| Compound | Space group | Method | Longitudinal wave velocity v<sub>l</sub> [km/s] | Shear sound velocity [km/s] | Debye temperature (Θ<sub>D</sub>) [K] | experiment |
|---|---|---|---|---|---|---|
| Ti<sub>3</sub>AlC<sub>2</sub> MAX phase | - | revPBE+D3 | 9.13 | 5.72 | 816 | longitudinal speed of sound 8.88 km/s (polycrystal, ultrasonic pulse-echo), transverse speed of sound 5440 m/s (312 MAX phase), Debye temperature 765 K (312 MAX phase, calorimetric) |
| α-Ti | P6<sub>3</sub>/mmc, no. 194 | r2SCAN+rVV10 | 6.43 | 3.42 | 441 | longitudinal speed of sound 6130 m/s (293 K), transverse speed of sound 3.12 km/s (commercially pure), Debye temperature 415 K (α, A3) |